DFT results

r2SCAN run on Al₃S₄ (Fd3̄m), neutral sulfur vacancy (V_S), 56-site supercell, μ_Al at the Al-rich limit (remark: doubtful: it includes the strain energy of another functional's geometry) finished: formation energy = 0.08 eV
PBE run on Ni (Fm-3m) finished: density of states within about 0.4 eV of the Fermi level = 1.541 states/eV per atom, spin polarisation near the Fermi level = -69.76 %, largest spin moment on one atom = 0.669 μB [experiment: ordered moment = 0.62 μB (for Ni, neutron scattering)]
r2SCAN run on MoSi2-type Ti₂Zn(001) surface, 10.7 Å thick film finished: work function = 3.96 eV
PBE+D3(BJ) run on antimony trisulfide (Sb₂S₃) (R3̄m), neutral sulfur vacancy (V_S) (3-fold site), -0.5% biaxial (0001) strain, 35-atom supercell, Sb-rich conditions finished: formation energy = 0.91 eV
PBEsol run on CrSi (P213), (001) surface, 4.5 Å film (remark: doubtful) finished: density of states within about 0.2 eV of the Fermi level = 0.594 states/eV per atom
PET-OMat-S (machine-learned potential) run on PtPdGe₂(010) surface (Pmc2₁), 18.8 Å thick film finished: surface energy = 1.35 J/m²
HSE06@PBE run on diamond cubic silicon (Fd3̄m) (remark: doubtful: the step to a band edge, which was taken from another method's bands, may not hold here) finished: computed widest gap near the Fermi level = 1.174 eV, computed gap between filled and empty levels = 1.174 eV [experiment: band gap = 1.14 eV (diamond, 298 K)]
HSE06+D3(BJ) run on GaAlP₂(112̄0) surface (P3m1), 5.7 Å thick film finished: ionization potential = 6.19 eV
LAK run on niobium dioxide (NbO₂) (I4₁/a), neutral niobium vacancy (V_Nb), 24-site supercell, μ_Nb at the Nb-rich limit (remark: doubtful: it includes the strain energy of another functional's geometry) finished: formation energy = 2.80 eV
MACE-MPA-0 (machine-learned potential) run on RuCo2Ni2 (R-3m) finished: formation energy = 0.12 eV per atom
LAK run on cubic barium stannate, iron at the tin position (Fe_Sn), doped with 25% iron (remark: doubtful) finished: computed widest gap near the Fermi level = 1.392 eV [experiment: undoped BaSnO3 (cubic perovskite, Pm-3m): band gap = 2.95 eV (single crystal, optical transmission)]
LDA run on B20 manganese monosilicide(001) surface, 9.0 Å thick film (remark: doubtful: it includes the strain energy of another functional's geometry) finished: surface energy = 2.83 J/m²
PBEsol run on AgAl6 (R-3) finished: density of states within about 0.2 eV of the Fermi level = 0.360 states/eV per atom
r2SCAN run on Hf₄Ni₇Ge₆ (Im3̄m) (remark: doubtful: it includes the strain energy of another functional's geometry) finished: formation energy = -0.58 eV per atom
PET-OMAD-S (machine-learned potential) run on VW (Cmmm), (100) surface, 10.8 Å film finished: surface energy = 3.60 J/m²
HSE06@PBE run on HfZrO4 (I-4m2), (100) surface, 6.0 Å film finished: computed smallest direct gap = 5.809 eV
MACE-MPA-0 (machine-learned potential) run on MgCd₂ZnS₄ (Amm2) finished: elastic Debye temperature = 240.3 K
PBE run on InAlN₂ (Pmc2₁) finished: lattice constant a = 3.322 Å, lattice constant b = 5.816 Å, lattice constant c = 5.424 Å, density = 5.382 g/cm³, mean distance to the nearest neighbour = 1.973 Å, shortest distance between two atoms = 1.897 Å
PBE run on anatase-type tin dioxide(001) surface, 5.2 Å thick film finished: mean distance to the nearest neighbour = 2.090 Å, distance between the film's outermost nuclei = 3.753 Å, shortest distance between two atoms = 2.080 Å
PBE run on perovskite potassium magnesium fluoride, neutral potassium vacancy (V_K), 35 atoms per supercell finished: net spin moment of the cell = 1 μB, largest spin moment on one atom = 0.057 μB
vdW-DF-cx run on KMgSb(100) surface (P4/nmm), 9.7 Å thick film finished: ionization potential = 3.27 eV
PBE run on gold (Au) (Fm3̄m), (111) surface plane, 7.1 Å thick film finished: density of states within about 0.2 eV of the Fermi level = 0.322 states/eV per atom
PET-OMAD-S (machine-learned potential) run on HfSiC₂(112̄0) surface (R3m), 9.8 Å thick film finished: surface energy = 1.42 J/m²
PBE run on Pd2GaSb, (100) film, about 7 Å thick (on the ordered crystal's own axes), with Bi for the outermost Sb finished: work function = 4.29 eV
PBEsol run on InGaAlN₃ (P3m1), neutral native aluminum interstitial (Alᵢ), 36 atoms per supercell, pure elements as reference finished: formation energy = 2.24 eV
MACE-MPA-0 (machine-learned potential) run on CoNi₃Si₂ (P2₁/m) finished: volume = 10.8 Å³ per atom
PET-OMat-S (machine-learned potential) run on WMoGe2Si2 (P4mm), (110) surface, 4.6 Å film finished: surface energy = 1.69 J/m²
EAM (force field) run on Fe₂CoNi(110) surface (P4/mmm), 3.6 Å thick film finished: surface energy = 1.79 J/m²
PBEsol run on CdTeMoO₆ (P4̄2₁m), freestanding sheet, 1 monolayer finished: ionization potential = 7.97 eV
PBE+U run on V₂CO₂ (I4̄m2), freestanding sheet, 3-layer slab finished: net magnetic moment = 0.38 μB per atom
r2SCAN run on Si₄Ge₃Sn (Pm), neutral native silicon interstitial (Siᵢ), +0.75% biaxial epitaxial strain on (100) (ordered-phase indexing), 32-atom simulation cell, elemental phases as reference (remark: doubtful: it includes the strain energy of another functional's geometry) finished: formation energy = 3.54 eV
PBEsol run on PtPdNi2SiGe3 (Pm) finished: density = 9.656 g/cm³, mean distance to the nearest neighbour = 2.370 Å, lattice constant a = 5.424 Å, lattice constant b = 3.521 Å, lattice constant c = 5.987 Å, β of the conventional cell = 90.33 °